Computed values

Formula & Symmetry & Case & Method & Remark & Result & experimental value \\
\hline
cubic Laves phase Pd$_{2}$Sr & - & - & PET-OMAD-S (machine-learned potential) & without LO-TO splitting & highest Γ-point phonon frequency 219 cm-1 & - \\
NaAlSi & P4/nmm & at 6 GPa & r²SCAN+rVV10 & - & volume per atom 18.3 Å^3/atom & NaAlSi (P4/nmm) at ambient pressure: volume 21.03 Å³/atom (diffraction) \\
NiAs-type SnPt & P6$_{3}$/mmc & - & r2SCAN & - & D(E) averaged from about 0.2 eV below to about 0.2 eV above E$_{F}$ 0.346 states/eV per atom; Fermi-surface average of v$_{F}$ 10.34 10⁵ m/s & - \\
wurtzite ZnS & P63mc & - & PBEsol & - & lowest ω$_{opt}$(Γ) (< 0 if imaginary) 68.74 cm-1; directionally averaged lattice thermal conductivity κ$_{L}$ at room temperature 42.08 W/(m K); κ$_{L}$ perpendicular to c at room temperature 41.87 W/(m K); phonon thermal conductivity along the c-axis at room temperature 42.50 W/(m K); average κ$_{L}$ at room temperature (isotopically pure) 48.07 W/(m K) & ZnS (cubic, F-43m): thermal conductivity 26.6 W/(m K) (single crystal, 298 K); ZnS (wurtzite, P63mc): thermal conductivity 27 W/(m K) (in the basal plane); ZnS (zincblende, F-43m): thermal conductivity 26.4 W/(m K) (273 K, mineral) \\
Ga$_{3}$PSb$_{2}$ & Imm2 & - & PBEsol & - & length of lattice vector a 4.165 Å; b-axis lattice constant 12.47 Å; unit-cell parameter c 5.869 Å; calculated density 5.269 g/cm3; mean distance to the closest neighbouring atom 2.455 Å & - \\
Ag2CuIn & P-6m2 & - & r2SCAN & - & formation energy from the elements 0.14 eV per atom & - \\
CdPb$_{2}$S$_{2}$Se & P$\bar{3}$m1 & - & rev-vdW-DF2 & - & formation energy from the elements -0.61 eV per atom & - \\
ordered ZnSe$_{0.5}$Te$_{0.5}$ & P$\bar{4}$m2 & - & r²SCAN+rVV10 & - & computed band gap 1.48 eV & ZnSe0.5Te0.5 (alloy, F-43m): band gap 2.12 eV \\
rocksalt calcium monoselenide & - & at 1 GPa & PBEsol+D3 & - & effective mass of electrons 0.35 m0 & - \\
Ti$_{2}$CN & P4/mmm & - & PBEsol & - & D(E) averaged from about 0.4 eV below to about 0.4 eV above E$_{F}$ 0.302 states/eV per atom; arithmetic mean of the Voigt and Reuss shear moduli 211.9 GPa; polycrystalline Young's modulus (Hill) 510.0 GPa; frequency of the highest optical mode at Γ in the computed cell 618.1 cm-1; mixing enthalpy with respect to Fm$\bar{3}$m TiC and Fm$\bar{3}$m TiN -37.53 meV/atom; ν (Hill average) 0.203 & Ti2CN (alloy, Fm-3m): Young's modulus 430 GPa (sound velocity), Poisson's ratio 0.17 (sound velocity) \\
ZnO (zinc monoxide) & F$\bar{4}$3m & +3% (111) biaxial strain, out-of-plane dimension fixed & Tersoff (force field) & - & strain energy 20.49 meV/atom; average in-plane normal stress (+ tensile, − compressive) 8.739 GPa & - \\
Cs2AgSbCl6 double perovskite & Fm-3m & +2.4% biaxial strain in the (111) plane & r2SCAN & - & computed minimum direct band gap 2.574 eV & - \\
half-Heusler TiPtGe & F-43m & at 3 GPa & PET-OMAD-S (machine-learned potential) & - & aggregate compressional wave velocity V$_{P}$ 4.946 km/s; aggregate shear-wave velocity V$_{S}$ 2.421 km/s; Debye temperature from elastic constants 315.1 K & - \\
rhombohedral LaAlO3 & R-3c & at 1.5 GPa & PBEsol & without LO-TO splitting & highest Γ-point phonon frequency 764 cm-1 & - \\
AlBNP & P3m1 & +2.4% (0001) biaxial strain, out-of-plane dimension fixed & SCAN & - & computed minimum direct band gap 1.604 eV & - \\
zinc-blende BP & F-43m & +0.75% biaxial strain in the (110) plane & PBEsol on HSE06 bands with spin–orbit coupling & - & electron mobility averaged over all directions at room temperature 1461 cm²/Vs; mean mobility of electrons parallel to the strained plane at room temperature 1592 cm²/Vs; cross-plane electron mobility (normal to the strained plane, 300 K) 1197 cm²/Vs; hole mobility at room temperature averaged over x, y and z 2139 cm²/Vs; mean μ$_{p}$ within the strained plane at room temperature 1374 cm²/Vs; μ$_{p}$ normal to the strained plane at room temperature 3668 cm²/Vs & unstrained BP (sphalerite, F-43m): hole mobility 70 cm²/(V s) (300 K, low-temperature form); unstrained BP (zincblende, F-43m): electron mobility 120 cm²/(V s) (300 K, drift mobility) \\